First-principles data

Task: estimate the GGA-PBE result for monoclinic Y3InGa3AlN8 in Pm (uniaxially strained by +1% along [001]).
Answer: lattice parameter a 5.997 Å, lattice parameter b 3.472 Å, unit-cell parameter c 11.19 Å, crystallographic density Dx 5.201 g/cc, average nearest-neighbor distance ⟨dNN⟩ 2.032 Å and minimum first-shell coordination distance d_min of In 2.136 Å

Task: estimate the r²SCAN result for orthorhombic ruthenium nickel germanide (RuNiGe2) in Pmc21 ((001) biaxial strain, ε = +1.2%).
Answer: lattice parameter a 3.199 Å, lattice parameter b 6.268 Å, unit-cell parameter c 5.672 Å, crystallographic density Dx 8.909 g/cc, average nearest-neighbor distance ⟨dNN⟩ 2.395 Å and minimum first-shell coordination distance d_min of Ni 2.371 Å

Task: estimate the r²SCAN result for hexagonal tantalum vanadium nitride (Ta4VN5) in P-6m2 ((0001) biaxial strain, ε = -1.6%).
Answer: lattice parameter a 2.865 Å, unit-cell parameter c 14.27 Å, crystallographic density Dx 13.83 g/cc, average nearest-neighbor distance ⟨dNN⟩ 2.174 Å, minimum first-shell coordination distance d_min of Ta 2.200 Å and largest Ta–ligand distance in the first coordination shell 2.208 Å

Q: What does GGA-PBEsol give for tetragonal NaYBi6 intermetallic in P4/mmm ((001) biaxial strain, ε = -2%)?
A: The lattice parameter a is 4.729 Å, the unit-cell parameter c is 10.25 Å, the crystallographic density Dx is 9.892 g/cc, the average nearest-neighbor distance ⟨dNN⟩ is 3.344 Å, the minimum first-shell coordination distance d_min of Y is 3.344 Å and the largest Y–ligand distance in the first coordination shell is 3.477 Å.

Task: estimate the GGA-PBE result for trigonal magnesium zinc selenide (MgZnSe2) in P3m1 (uniaxially strained by -0.5% along [1-100]).
Answer: lattice parameter a 4.133 Å, unit-cell parameter c 6.794 Å, crystallographic density Dx 4.076 g/cc, average nearest-neighbor distance ⟨dNN⟩ 2.511 Å, minimum first-shell coordination distance d_min of Se 2.485 Å and largest Se–ligand distance in the first coordination shell 2.608 Å

Q: What does GGA-PBEsol give for trigonal cadmium manganese telluride (CdMnTe2) in P-3m1?
A: The lattice parameter a is 4.136 Å, the unit-cell parameter c is 6.800 Å, the crystallographic density Dx is 6.965 g/cc and the average nearest-neighbor distance ⟨dNN⟩ is 2.892 Å.

Task: estimate the GGA-PBE result for rhombohedral CoNi2TeO6 in R3 ((0001) biaxial strain, ε = +3%).
Answer: lattice parameter a 5.319 Å, unit-cell parameter c 13.56 Å, crystallographic density Dx 5.995 g/cc, average nearest-neighbor distance ⟨dNN⟩ 2.033 Å and strain perpendicular to the (0001) plane -2.929 %

Experiment gives Li2BeSiO4 (Pc) a = 4.702 Å (single crystal, single-crystal X-ray diffraction, on the paper's own axes). Experiment gives unstrained Li2BeSiO4 (liberite, Pc) a density of 2.688 g/cm³.
Task: estimate the GGA-PBEsol result for Li2BeSiO4 in Pc (+0.75% uniaxial strain along [010]).
Answer: lattice parameter a 4.698 Å, lattice parameter b 4.980 Å, unit-cell parameter c 7.682 Å, crystallographic density Dx 2.685 g/cc, average nearest-neighbor distance ⟨dNN⟩ 1.717 Å and minimum first-shell coordination distance d_min of O 1.639 Å

Experiment gives MoN (P63mc) a = 5.742, c = 5.619 Å (hexagonal delta, powder XRD). Experiment gives MoN (hexagonal) a density of 9.18 g/cm³ (theoretical density).
Task: estimate the GGA-PBEsol result for delta3-molybdenum mononitride.
Answer: lattice parameter a 5.682 Å, unit-cell parameter c 5.631 Å, crystallographic density Dx 9.280 g/cc, average nearest-neighbor distance ⟨dNN⟩ 2.134 Å, minimum first-shell coordination distance d_min of N 2.121 Å and largest N–ligand distance in the first coordination shell 2.202 Å

Task: estimate the r²SCAN result for rhombohedral mercury lead oxide (HgPbO3) in R32 ((0001) biaxial strain, ε = -1%).
Answer: lattice parameter a 5.783 Å, unit-cell parameter c 15.06 Å, crystallographic density Dx 10.41 g/cc, average nearest-neighbor distance ⟨dNN⟩ 2.204 Å, minimum first-shell coordination distance d_min of Hg 2.248 Å and largest Hg–ligand distance in the first coordination shell 2.248 Å

In experiments on unstrained Li7Pb2 (hexagonal, P321), the density is 4.53 g/cm³ (helium displacement densitometer).
Task: estimate the r²SCAN result for Li7Pb2 in Cmmm (+1.5% uniaxial strain along [100]).
Answer: lattice parameter a 10.19 Å, lattice parameter b 13.86 Å, unit-cell parameter c 4.740 Å, crystallographic density Dx 4.594 g/cc, average nearest-neighbor distance ⟨dNN⟩ 2.783 Å and minimum first-shell coordination distance d_min of Li 2.727 Å

Q: What does GGA-PBEsol give for tetragonal Pb5S2Se2Te in I4mm (ordered I4mm structure with 40% unlike-atom pairs)?
A: The lattice parameter a is 4.312 Å, the unit-cell parameter c is 30.98 Å, the crystallographic density Dx is 7.991 g/cc and the average nearest-neighbor distance ⟨dNN⟩ is 2.897 Å.

Q: What does GGA-PBE give for hexagonal Ti4AlGeC2 in P-6m2 ((0001) biaxial strain, ε = +2.4%)?
A: The lattice parameter a is 3.152 Å, the unit-cell parameter c is 13.21 Å, the crystallographic density Dx is 4.604 g/cc, the average nearest-neighbor distance ⟨dNN⟩ is 2.314 Å, the minimum first-shell coordination distance d_min of Ge is 2.774 Å and the largest Ge–ligand distance in the first coordination shell is 3.152 Å.

Task: estimate the GGA-PBEsol result for monoclinic zirconium titanium oxide (ZrTi3O8) in Cm.
Answer: lattice parameter a 10.55 Å, lattice parameter b 3.837 Å, unit-cell parameter c 7.649 Å, crystallographic density Dx 4.165 g/cc, average nearest-neighbor distance ⟨dNN⟩ 1.927 Å and conventional unit-cell parameter β 110.9 degrees

Task: estimate the rev-vdW-DF2 result for trigonal tungsten molybdenum telluride (WMoTe4) in P-3m1 (uniaxially strained by -2% along [0001]).
Answer: lattice parameter a 3.541 Å, unit-cell parameter c 27.61 Å, crystallographic density Dx 8.751 g/cc, average nearest-neighbor distance ⟨dNN⟩ 2.732 Å, minimum first-shell coordination distance d_min of Te 2.729 Å and largest Te–ligand distance in the first coordination shell 2.735 Å

Task: estimate the GGA-PBEsol result for cubic lithium strontium titanium hydride (LiSrTiH6) in F-43m (uniaxially strained by -3% along [111]).
Answer: lattice parameter a 7.560 Å, crystallographic density Dx 2.285 g/cc, average nearest-neighbor distance ⟨dNN⟩ 1.933 Å, minimum first-shell coordination distance d_min of Li 1.886 Å, largest Li–ligand distance in the first coordination shell 1.991 Å and average transverse strain 1.183 %

Q: What does GGA-PBE give for monoclinic PtNiCu2 intermetallic in C2/m (at 1.5 GPa)?
A: The lattice parameter a is 8.647 Å, the lattice parameter b is 2.668 Å, the unit-cell parameter c is 4.453 Å, the crystallographic density Dx is 12.56 g/cc, the average nearest-neighbor distance ⟨dNN⟩ is 2.554 Å and the minimum first-shell coordination distance d_min of Ni is 2.560 Å.

Task: estimate the GGA-PBEsol result for La2TiBiO6 in R3 (at 2 GPa).
Answer: lattice parameter a 5.932 Å, unit-cell parameter c 14.79 Å, crystallographic density Dx 6.972 g/cc, average nearest-neighbor distance ⟨dNN⟩ 2.094 Å, minimum first-shell coordination distance d_min of Ti 1.872 Å and largest Ti–ligand distance in the first coordination shell 1.872 Å

Q: What does GGA-PBE give for Sc2V3Si3 in Amm2?
A: The lattice parameter a is 5.045 Å, the lattice parameter b is 13.15 Å and the unit-cell parameter c is 7.379 Å.

Q: What does GGA-PBE give for monoclinic potassium sodium cobalt selenide (KNaCo4Se4) in C2/m ((001) biaxial strain, ε = -1.5%)?
A: The lattice parameter a is 13.23 Å, the lattice parameter b is 3.806 Å, the unit-cell parameter c is 7.769 Å, the crystallographic density Dx is 5.407 g/cc, the average nearest-neighbor distance ⟨dNN⟩ is 2.514 Å and the minimum first-shell coordination distance d_min of Co is 2.330 Å.

Task: estimate the r2SCAN+D3(BJ) result for hexagonal TaPI in P-6m2.
Answer: lattice parameter a 3.636 Å, unit-cell parameter c 24.31 Å, crystallographic density Dx 8.085 g/cc, average nearest-neighbor distance ⟨dNN⟩ 2.621 Å, minimum first-shell coordination distance d_min of Ta 2.422 Å and largest Ta–ligand distance in the first coordination shell 2.819 Å

Task: estimate the r²SCAN result for orthorhombic scandium indium aluminum nitride (Sc2InAl2N5) in Immm (uniaxially strained by -1.5% along [100]).
Answer: lattice parameter a 3.047 Å, lattice parameter b 4.466 Å, unit-cell parameter c 15.40 Å, crystallographic density Dx 5.208 g/cc, average nearest-neighbor distance ⟨dNN⟩ 2.107 Å and minimum first-shell coordination distance d_min of Sc 2.116 Å

Q: What does GGA-PBEsol give for RhCuAl4 in P4/mmm (at 2.5 GPa)?
A: The lattice parameter a is 4.208 Å, the unit-cell parameter c is 5.443 Å, the crystallographic density Dx is 4.726 g/cc and the average nearest-neighbor distance ⟨dNN⟩ is 2.505 Å.

Q: What does GGA-PBEsol give for ZrTaTi2Si4 in Pmmm (-3.6% biaxial strain in the (100) plane)?
A: The lattice parameter a is 3.797 Å, the lattice parameter b is 4.274 Å, the unit-cell parameter c is 7.313 Å, the crystallographic density Dx is 6.720 g/cc, the average nearest-neighbor distance ⟨dNN⟩ is 2.622 Å and the minimum first-shell coordination distance d_min of Zr is 2.662 Å.

Task: estimate the PBE+D3(BJ) result for tetragonal As2OTe2 in P4/nmm (at 2 GPa).
Answer: lattice parameter a 3.845 Å, unit-cell parameter c 14.35 Å, crystallographic density Dx 6.592 g/cc, average nearest-neighbor distance ⟨dNN⟩ 2.475 Å, minimum first-shell coordination distance d_min of O 2.205 Å and largest O–ligand distance in the first coordination shell 2.205 Å

Q: What does GGA-PBEsol give for orthorhombic Al2AsSb in Pmn21?
A: The lattice parameter a is 4.191 Å, the lattice parameter b is 8.399 Å, the unit-cell parameter c is 5.896 Å, the crystallographic density Dx is 4.011 g/cc, the average nearest-neighbor distance ⟨dNN⟩ is 2.510 Å and the minimum first-shell coordination distance d_min of Sb is 2.636 Å.

Task: estimate the GGA-PBE result for monoclinic Ti3VSi3Ge in Pm.
Answer: lattice parameter a 4.996 Å, lattice parameter b 3.614 Å, unit-cell parameter c 7.016 Å, crystallographic density Dx 4.916 g/cc, average nearest-neighbor distance ⟨dNN⟩ 2.484 Å and conventional unit-cell parameter β 110.5 degrees

Task: estimate the r²SCAN result for YInAlGaO6 in R3 (+0.5% biaxial strain in the (0001) plane).
Answer: lattice parameter a 5.300 Å, unit-cell parameter c 13.22 Å, crystallographic density Dx 6.139 g/cc, average nearest-neighbor distance ⟨dNN⟩ 1.971 Å, minimum first-shell coordination distance d_min of In 2.141 Å and largest In–ligand distance in the first coordination shell 2.287 Å

Task: estimate the DFT-LDA result for a free-standing 2D crystal of CoC2N2S2.
Answer: lattice parameter a 3.448 Å, lattice parameter b 10.11 Å, average nearest-neighbor distance ⟨dNN⟩ 1.396 Å and thickness between the outermost atoms 2.838 Å

Q: What does r2SCAN+D3(BJ) give for tetragonal copper indium oxide in I4mm (at 8 GPa)?
A: The lattice parameter a is 4.019 Å, the unit-cell parameter c is 6.145 Å, the crystallographic density Dx is 7.038 g/cc, the average nearest-neighbor distance ⟨dNN⟩ is 2.044 Å and the average distance from the In site to its 4 nearest neighbors is 2.136 Å.

When CsPbI3 (P4/mbm) is measured, a = 8.827, c = 6.299 Å (β, tetragonal perovskite, high-temperature phase).
Task: estimate the GGA-PBEsol result for CsPbI3 in P4/mbm.
Answer: lattice parameter a 8.591 Å, unit-cell parameter c 6.369 Å, crystallographic density Dx 5.093 g/cc, average nearest-neighbor distance ⟨dNN⟩ 3.302 Å, minimum first-shell coordination distance d_min of Pb 3.153 Å and largest Pb–ligand distance in the first coordination shell 3.185 Å

Q: What does GGA-PBEsol give for tetragonal cerium copper sulfide (Ce2CuS4) in I4/mmm?
A: The lattice parameter a is 4.367 Å, the unit-cell parameter c is 14.74 Å, the crystallographic density Dx is 5.578 g/cc and the average nearest-neighbor distance ⟨dNN⟩ is 2.486 Å.